DFT results

- KHg2 (space group Imma): r²SCAN formation energy -0.30 eV/atom [lab value: formation enthalpy -20 kcal/mol (298 K)]
- Li2NiIn (space group F-43m), neutral Ni on the Li site (next to 4 In and 4 Li), 32-atom simulation cell: PBEsol density of states within about 0.4 eV of the Fermi level 0.444 states/eV per atom
- rocksalt sodium hydride, (001) surface plane, 7.2 Å thick: HSE06@PBE calculated band gap 4.07 eV
- hafnium carbide (space group P63mc), B-on-C substitution (site 2 of 2), substitution level 1/16: PBE lattice constant a 3.824 Å, lattice constant c 9.498 Å, mean distance from the doped site to its 4 nearest neighbours 2.286 Å, change in volume per atom -4.409 %
- Ba2Sr2MoRuO8 (space group Amm2), neutral Ba on the Sr site (site 2 of 2), 28-atom simulation cell: HSE03 calculated widest gap near the Fermi level 0.592 eV, calculated gap between filled and empty levels 0.592 eV
- coloradoite (mercury telluride), (110) surface plane, 13.8 Å thick: MACE-MPA-0 (machine-learned potential) surface energy 0.10 J/m2
- ε-tantalum nitride (space group P-62m), (10-10) surface plane, 7.5 Å thick: PBE work function 4.38 eV [lab value: TaN (phase not stated): work function 4.3 eV (film, approximate, gate metal)]
- cristobalite-type germanium dioxide (space group P41212), (100) surface plane, 5.0 Å thick: HSE06@PBE calculated band gap 5.43 eV [lab value: bulk GeO2 (rutile, P42/mnm): band gap 4.6 eV]
- CeRh2P2 (space group P4/nmm), (100) surface plane, 6.2 Å thick: PBEsol density of states within about 0.2 eV of the Fermi level 1.421 states/eV per atom
- ordered MgSn0.5Ge0.5O3 (space group R3): PBE electron effective mass 0.27 m_e
- ordered Mg0.5Zn0.5O (space group R-3m), neutral Mg vacancy, 28-atom simulation cell: PBEsol (remark: doubtful: the moment doesn't fit the electron count, so bands are partly filled on this k-mesh) net spin moment of the cell 1.693 μB, largest spin moment on one atom 0.135 μB
- Li2MgPb (space group P63/mmc), (0001) surface plane, 17.3 Å thick: r²SCAN+D3(BJ) (remark: doubtful: it includes the strain energy of another functional's geometry) surface energy 0.46 J/m2
- YScGeSiO7 (space group P1): PBE energy of mixing from Y2GeSiO7 and Sc2GeSiO7 in the Cm structure -2.768 meV/atom
- Mg2ZnO3 (space group P-3m1), (10-10) surface plane, 7.8 Å thick: PBE+rVV10L electron affinity 4.08 eV
- reidite-type hafnium silicate, (001) surface plane, 7.9 Å thick: CHGNet 0.3.0 (machine-learned potential) surface energy 0.68 J/m2
- ordered Ge0.5SiSn0.5C (space group Cm): r²SCAN lattice constant a 11.43 Å, lattice constant b 3.481 Å, lattice constant c 5.036 Å, density 4.946 g/cm³, mean distance to the nearest neighbour 2.021 Å, β of the conventional cell 114.6 °
- ordered Sc0.5Al0.5N (space group P4/mmm), (110) surface plane, 4.3 Å thick: HSE06 ionization potential 4.19 eV
- HfSSe (space group C2/m), sheet, 2 layers: PBEsol ionization potential 5.77 eV
- MnSb4 (space group C2/m), (110) surface plane, 3.9 Å thick: PBE mean distance to the nearest neighbour 2.673 Å, distance between the film's outermost nuclei 3.615 Å, shortest distance between two atoms 2.665 Å
- CsLiTeO4 (space group I-4), (100) surface plane, 9.1 Å thick: PBE mean distance to the nearest neighbour 2.020 Å, distance between the film's outermost nuclei 8.602 Å, shortest distance between two atoms 1.827 Å
- rutile-type silica, (110) surface plane, 11.9 Å thick: rVV10 calculated band gap 3.87 eV [lab value: bulk SiO2 (P42/mnm): optical gap 8.75 eV (single crystal, 290 K, optical absorption threshold)]
- In2SeS (space group R3m), sheet, 1 layer: HSE06 calculated band gap 2.56 eV
- TaNbCN (space group R3m), Sb-on-Nb substitution, substitution level 1/7: PBE density of states within about 0.4 eV of the Fermi level 0.312 states/eV per atom
- PtSTe (space group P-3m1), neutral S-on-Pt antisite (next to 6 S), 24-atom cell: LDA density of states within about 0.4 eV of the Fermi level 0.378 states/eV per atom